DFT results

1. SrPdAl4 (space group Pmma): r²SCAN transport spin polarization (negative if minority spins dominate) 0.00 %, minimum plasma frequency over all directions 2.72 eV, largest plasma energy ħω_p along any direction 3.60 eV, resistivity × mean free path (ρλ) 27.8 10⁻¹⁶ Ω m², product of bulk resistivity and mean free path along the most favourable axis 21.6 10⁻¹⁶ Ω m², resistivity scaling figure of merit ρ0 × λ (worst axis) 38.2 10⁻¹⁶ Ω m²
2. CdCu2GeSe2S2 (space group C2): r²SCAN+rVV10 formation energy per atom -0.46 eV per atom
3. ZnCo3Fe8O16 (space group P-4m2): r²SCAN+U with independent particles and r²SCAN+U's gap, where absorption reaches 1 per μm (remark: by direct transitions alone, 1.27 eV above the indirect gap) photon energy at α = 1 × 10⁴ cm⁻¹ 2.25 eV
4. InGeTe3 (0001) surface (space group P-31m): r²SCAN+rVV10 ionisation energy 5.49 eV
5. Lu2Mn2O7 (space group Fd-3m): Boltzmann equation in r²SCAN+U coherence fraction κC/κL at 300 K (r2SCAN+U, BTE) 13.27 %, r2SCAN+U BTE mode-averaged phonon linewidth normalized by frequency at 300 K 3.00 %
6. IrNiZr (11-20) surface (space group P6_3/mmc), ISPIN = 1: r²SCAN surface energy 2.17 J/m²
7. Sn2Ni2NbSc (space group R3m): r²SCAN+rVV10 volumetric mass density 7.55 g/cc, formation energy ΔEcp relative to the most competing phases -105 meV per atom, E_coh 5.22 eV per atom
8. Ir2DySi2 (102) surface (space group P4/nmm): r²SCAN surface energy 1.91 J/m²
9. Cd4Pt2Sr (space group P4_2/mnm): r²SCAN+rVV10 volume per atom 21.5 Å³ per atom [experiment: volume = 21.71 Å³/atom (293 K, diffraction)]
10. α-manganese selenide: r²SCAN volume per atom 19.9 Å³ per atom [experiment: volume = 20.66 Å³/atom (diffraction)]
11. FeTbB (space group P4/nmm): r²SCAN+DMFT at 600 K with a fixed double counting, paramagnetic, from the conductivity under 0.5 eV effective plasma frequency ωp from the DMFT optical spectral weight below 0.5 eV 4.17 eV
12. NdRh3B2 (space group P6/mmm): anisotropic Eliashberg theory in r²SCAN r2SCAN superconducting critical temperature from the anisotropic Eliashberg equations with any spin–orbit coupling (SOC) correction applied 4.8 K
13. insizwaite (platinum dibismuthide), (110) face: r²SCAN surface energy 0.70 J/m²
14. SnZrO4 (space group P2/c): r²SCAN volumetric mass density 6.20 g/cc, formation energy ΔEcp relative to the most competing phases 40 meV per atom, E_coh 6.12 eV per atom
15. Pd5La (space group P6/mmm): phonons alone in r²SCAN, at 300 K conduction-electron mean free path at 300 K calculated with r2SCAN plus any correction for spin-orbit interaction 3.4 nm, phonon-limited electrical resistivity at 300 K (r2SCAN, including any spin-orbit correction) 47.76 μΩ·cm
16. In4BiAs3 (space group P-43m): r²SCAN+rVV10 LSPR quality factor −ε′/ε″ (λ = 250 nm) 0.313